Computed values

According to r2SCAN, GaAl₅N₄As₂ in P3m1, trigonal (biaxially strained by +3% in the (0001) plane) has a DOS within ~0.4 eV of E_F of 0.076 states/eV per atom.

According to PW91, In2CTe in R3m (+0.5% biaxial strain in the (0001) plane) has a DOS within ~0.2 eV of E_F of 0.015 states/eV per atom.

As measured, unstrained MnNi3 (Cu3Au type (L1_2), Pm-3m) has a saturation moment per atom of 1.02 μB. At the PBE level, MnNi₃ in P4/mmm, tetragonal (uniaxial [001] strain of +1.6%, laterally clamped) shows a magnetic moment per atom of 0.0 μB per atom.

According to HSE06@PBE, Mg₂CdZnO₄ in R3̄m, rhombohedral has a theoretical E_gap of 3.5 eV.

At the PBE+D3(BJ) level, SnSSe in P63mc (+1.6% biaxial strain in the (0001) plane) shows a cell parameter a of 3.814 Å, a c-axis lattice parameter of 11.60 Å, a calculated density of 5.223 g cm⁻³, a mean nearest-neighbour distance of 2.660 Å, a minimum first-shell coordination distance d_min of Sn of 2.632 Å and a distance from Sn to its farthest first-shell neighbor of 2.718 Å.

According to GFN1-xTB (tight binding), CoNi₂Si₆ in Immm, orthorhombic (biaxially strained by -1.6% in the (001) plane) has a strain energy per atom of 3.299 meV atom⁻¹ and a ⟨σ_∥⟩ (tension positive) of -2.521 GPa.

According to PBE, AgGa in Cmmm, orthorhombic (lattice parameters set to AgAl values) has a DOS within ~0.2 eV of E_F of 0.294 states/eV per atom and a mean carrier speed at the Fermi energy of 11.44 10⁵ m/s.

At the PBE level, TiTaNb₅N₇ in I4mm, tetragonal (strained +1.2% in shear between [001] and [100]) shows a theoretical E_gap of 0.0 eV.

According to rev-vdW-DF2, WTiS₃Te in P3m1, trigonal has a calculated density of 6.269 g cm⁻³, a mean nearest-neighbour distance of 2.479 Å, a cell parameter a of 3.291 Å, a c-axis lattice parameter of 12.86 Å and an average of the 6 shortest interatomic distances from the Ti site of 2.586 Å.

At the MACE-MPA-0 (machine-learned potential) level, anti-Ruddlesden–Popper Ca₄As₂O in I4/mmm, tetragonal shows a volume of 23 Å^3/atom.

At the MACE-MPA-0 (machine-learned potential) level, Ge₃Si in P3m1, trigonal (biaxially strained by -1.2% in the (0001) plane) (remark: without LO-TO splitting) shows a highest phonon wavenumber at q = 0 (without LO–TO splitting) of 342 cm-1.

According to PBE, Mn₂AlNbS₆ in R3, rhombohedral has a volume of 18 Å^3/atom.

At the r2SCAN level, GaIn₃O₆ in R3̄, rhombohedral shows a Hill shear modulus of 70.49 GPa, an aggregate Young's modulus Y (VRH) of 182.1 GPa, an elastic modulus C11 of 304.6 GPa, an elastic modulus C12 of 135.4 GPa and an elastic modulus C13 of 79.11 GPa.

According to PBE, CsTlCl3 in Fm-3m has a theoretical lowest direct bandgap of 1.565 eV.

In the lab, GeO2 (rutile, P42/mnm) shows a band gap of 4.68 eV. At the LDA level, beta-quartz GeO₂ shows a theoretical lowest direct bandgap of 3.599 eV.

In the lab, AlCu (C2/m) shows a volume of 14.03 Å³/atom (diffraction). According to PET-OMAD-S (machine-learned potential), AlCu in P4/mmm, tetragonal has a volume of 13 Å^3/atom.

When FeTaO4 (P42/mnm) is measured, the ordered moment is 2.96 μB (for Fe, 77 K). At the HSE06 level, FeTaO₄ in C2/m, monoclinic shows a maximum site-projected spin moment of 4.244 Bohr magnetons.

At the PBEsol level, NaSb in P4/mmm, tetragonal (lattice parameters set to NaPb values) shows a mean nearest-neighbour distance of 3.330 Å and an average of the 12 shortest interatomic distances from the Sb site of 3.389 Å.

At the r2SCAN level, cubic ReO₃ (uniaxial [001] strain of +2%, laterally clamped) shows a mean carrier speed at the Fermi energy of 8.566 10⁵ m/s, a strain energy per atom of 9.626 meV atom⁻¹ and a uniaxial stress (+ tensile, − compressive) of 11.73 GPa.

According to PET-MAD-S 1.6 (machine-learned potential), GaB₄P₅ in Cm, monoclinic (strained +1.2% in shear between [001] and [010]) has a strain energy per atom of 0.620 meV atom⁻¹ and a τ of 1.304 GPa.

At the AM05 level, WO₂Cl in P4/mmm, tetragonal (biaxially strained by +1.6% in the (001) plane) shows a mean carrier speed at the Fermi energy of 6.550 10⁵ m/s.

At the r2SCAN level, KAg₂Cl₃ in Immm, orthorhombic (lattice parameters set to KNa₂Cl₃ values) shows a lowest zone-center optical phonon frequency (negative if imaginary) of -71.44 cm-1.

At the r2SCAN level, VNbCN in Pmm2 shows a formation enthalpy of -0.9 eV/atom.

At the PBE+D3(BJ) level, In₂GaTe₂S₂ in Pm, monoclinic (+3% strain applied along the [100] axis) shows a DOS within ~0.4 eV of E_F of 0.267 states/eV per atom, a strain energy per atom of 2.663 meV atom⁻¹ and a uniaxial stress (+ tensile, − compressive) of 1.047 GPa.